Simulation summary

FePd5CuIn (space group P4/mmm, No. 123) by DFT-r2SCAN → highest magnetic moment on any atom 3.52 μB, net magnetization 0.42 T, spin polarization ratio at the Fermi energy (absolute value) 15 %, energy by which FM order is favored over the best competing order 36 meV per magnetic atom
tetragonal thallium indium selenide by DFT-r2SCAN (remark: without LO-TO splitting) → highest-frequency Γ mode without LO–TO splitting 232 cm^-1
Ca2CdWO6 (space group R3, No. 146) by DFT-r2SCAN → net magnetization 0.00 μB/atom
cubic sodium chlorate by r2SCAN, of the electrons alone, at long wavelengths → optical refractive index 1.525, double refraction 0.000; vs experiment: refractive index 1.54 (cubic, at 347.15 nm)
K2NaBAs2 (space group Immm, No. 71) by DFT-HSE06 → calculated bandgap 1.40 eV
LiTe3 (space group I4/mmm, No. 139) by r2SCAN+rVV10 → density 5.55 g/cm3, energy of cohesion 2.66 eV per atom, N(E_F) 0.245 per eV per atom; vs experiment: LiTe3 (trigonal, P-3c1): density 5.53 g/cm³ (X-ray density)
MoSi2-type Ti2Pd (space group I4/mmm) by r2SCAN, from the optical spectrum → Drude plasma frequency 4.59 eV
NaCdSb (space group F-43m, No. 216), temperature: 300, mass of: Na, mass: 6.9 by Boltzmann equation in r2SCAN, with Na's mass set to 6.9 → share of κ_lat due to interband phonon tunnelling at 300 K (r2SCAN, Boltzmann equation, mass substitution on one element) 2 %, relative weight of four-phonon processes in the scattering of heat-conducting phonons at 300 K after changing the mass of one atomic species (r2SCAN Boltzmann transport) 11 %, phonon MFP at 50% κ_L accumulation at 300 K from the r2SCAN BTE with the atomic mass of one element modified 30.6 nm
YPd2In (space group Fm-3m) by DFT-r2SCAN → ω_log (r2SCAN) 7.2 meV, clean-limit London penetration depth (r2SCAN) 42 nm, clean-limit coherence length (r2SCAN) 480 nm, superconducting gap variation over the Fermi surface (r2SCAN) 50 %, electron–phonon coupling constant times mean square phonon energy 55 meV²
HfN (hafnium mononitride) (space group P63/mmc, No. 194) by linear response in PBEsol → electron-phonon coupling parameter λ_el-ph 0.35
SrGeN2 (space group P212121, No. 19) by DFT-r2SCAN → enthalpy of formation -0.71 eV per atom
Sr5HgGe2 (space group I4/mcm), no spin by DFT-r2SCAN → atomic volume 34.7 Å³ per atom
Rb2TeI4Cl2 (space group I4/mmm, No. 139) by DFT-r2SCAN → atomic volume 40.5 Å³ per atom
NiZrSe2 (space group P3m1) by DFT-r2SCAN → density 5.61 g/cm3, energy of cohesion 4.94 eV per atom
Rh3InPb2 (space group P6/mmm, No. 191) by r2SCAN+rVV10 → transport spin polarisation P_t (negative for minority spin) 0.0 %, RMS Fermi velocity v_F,rms 5.34 10⁵ m/s, lowest Drude plasma frequency in any crystal direction 2.35 eV, ρ × λ 16.8 10⁻¹⁶ Ω m², resistivity × electron MFP, best axis 7.3 10⁻¹⁶ Ω m², ρλ along the worst axis 46.6 10⁻¹⁶ Ω m²
LiCdAsS3 (space group Cc, No. 9) by r2SCAN, static, by perturbation theory → static Kurtz–Perry coefficient d_KP 13.77 pm/V, max. static d_eff (all polarizations parallel) 26.51 pm/V
AlVO2F4 (space group Pc) by DFT-r2SCAN → ion-clamped dielectric constant 3.31
LiPF6 (lithium hexafluorophosphate) (space group R-3, No. 148) by r2SCAN+rVV10 (remark: without LO-TO splitting) → highest-frequency Γ mode without LO–TO splitting 814 cm^-1
YBC (space group Cmcm, No. 63) by DFT-PBEsol → net magnetization 0.00 μB/atom
rock-salt VN (space group Fm-3m) by DFT-r2SCAN → enthalpy of formation -1.22 eV per atom; vs experiment: formation enthalpy -217.1 kJ/mol (combustion calorimetry)
Na2PdPt (space group Fm-3m, No. 225) by DFT (LDA) → density 8.92 g/cm3, N(E_F) 0.44 per eV per atom
LaFeBeB (space group Pc, No. 7), spin-restricted by r2SCAN+rVV10 → calculated bandgap 0.00 eV
Li2CeBr2Cl4 (space group C2/m, No. 12) by DFT-HSE06 → calculated bandgap 2.28 eV
KZnPS4 (space group I-4, No. 82) by r2SCAN+rVV10 → bulk modulus K 29 GPa